First-principles data

Formula & Symmetry & System & Method & Remark & Result & experimental value \\
\hline
NbPt₂Se₅Te & P3m1, No. 156 & - & LDA & - & density of states within about 0.2 eV of the Fermi level 0.395 states/eV per atom & - \\
CoNiB & Aem2 & - & PBEsol & - & formation energy -0.3 eV per atom & - \\
K2MgI4 & Cmmm & - & PBEsol & - & calculated band gap 3.2 eV & - \\
Sc4CGa2 & I4/mmm & - & SevenNet-0 (machine-learned potential) & without LO-TO splitting & highest zone-center phonon 490 cm⁻¹ & - \\
CaAs & Fm3̄m, No. 225 & - & LDA & - & formation energy -0.8 eV per atom & - \\
Cr₄Co₂CAs & P3̄m1, No. 164 & - & r2SCAN & - & bulk modulus 228 GPa & - \\
hcp Ni & P63/mmc & - & PBEsol & - & volume 10 Å³ per atom & Ni (Fm-3m): volume 10.94 Å³/atom (293 K, diffraction) \\
Ga₂SiGeO₆ & P31m, No. 157 & under 3 GPa & HSE06 & - & calculated smallest direct gap 4.943 eV; hole mass (harmonic mean over directions) 0.934 m_e & - \\
Cs₂MnF₆ (caesium hexafluoromanganate(IV)) & P3̄m1, No. 164 & - & B1WC & - & calculated band gap 5.0 eV & - \\
ScNi2Ga7 & I4/mmm & - & SevenNet-0 (machine-learned potential) & - & bulk modulus 80 GPa & - \\
Pd₃Au & Cmmm, No. 65 & - & TM & - & density of states within about 0.2 eV of the Fermi level 1.459 states/eV per atom; mean Fermi velocity 2.723 10⁵ m/s & - \\
CoPt7 & Fm-3m & - & LDA & without LO-TO splitting & highest zone-center phonon 217 cm⁻¹ & - \\
C₁₉H₁₄F₆N₂ & P1̄, No. 2 & - & MGGAC & - & calculated band gap 2.2 eV & - \\
IrCo₄Ni₃ & P3m1, No. 156 & - & PBEsol & - & density of states within about 0.2 eV of the Fermi level 1.222 states/eV per atom; spin polarisation near the Fermi level -48.02 %; shear modulus (Hill average) 116.9 GPa; Young's modulus (Hill average) 303.1 GPa; elastic constant C11 429.4 GPa; elastic constant C12 191.5 GPa & - \\
Sb₄S₃ & R3̄m, No. 166 & biaxial ε∥ = -2%, (0001) plane & BEEF-vdW & doubtful: it relaxed to a cell whose proportions differ from the given one's by over 8% & energy relative to the unstrained cell 2.443 meV/atom; mean in-plane stress, positive in tension -0.816 GPa & - \\
Rh₃Ag₂Cu₂ & I4mm, No. 107 & - & SevenNet-0 (machine-learned potential) & without LO-TO splitting & highest zone-center phonon 233 cm⁻¹ & - \\
NiC₂N₂SeS & Cm, No. 8 & spin-parallel state & rev-vdW-DF2 & - & volume 16 Å³ per atom & - \\
MnFeCo₄Ga₂ & R3m, No. 160 & - & PBEsol & - & magnetic moment 1.1 μB per atom & - \\
RbCrS₂O₈ & P3̄, No. 147 & applied [0001]–[11̄00] shear of +3.6% & r2SCAN & - & largest spin moment on one atom 2.842 μB; energy relative to the unstrained cell 1.449 meV/atom; shear stress 0.907 GPa & - \\
BiOI (bismuthyl iodide) & - & ultrathin sheet, +1.5% in-plane biaxial strain & LDA & - & electron effective mass 0.17 electron masses & - \\
Hf2Zr4FeSn2 & Amm2 & - & HSE06 & - & calculated band gap 0.0 eV & - \\
chalcopyrite silver aluminum diselenide & - & (001) plane strained biaxially by +1%, remaining dimensions unchanged & PBEsol & - & calculated band gap 1.0 eV & unstrained AgAlSe2 (chalcopyrite, I-42d): band gap 2.55 eV \\
CoNi₄Ag₃ & P4mm, No. 99 & biaxial ε∥ = -1.5%, (100) plane & r2SCAN & - & density of states within about 0.2 eV of the Fermi level 0.776 states/eV per atom; spin polarisation near the Fermi level -62.93 %; largest spin moment on one atom 2.033 μB & - \\
Ca₂MgTl₄Al₂ & P1̄, No. 2 & ordered P1̄ structure with 33% unlike-atom pairs & BEEF-vdW & doubtful: it includes the strain energy of another functional's geometry & formation energy 0.0 eV per atom & - \\